Measurements on Ti3Ir (Pm-3n) find a volume of 15.64 Å³/atom (diffraction).
Q: What does r2SCAN give for A15 Ti3Ir (Pm-3n)?
A: The volume is 16 Å³ per atom.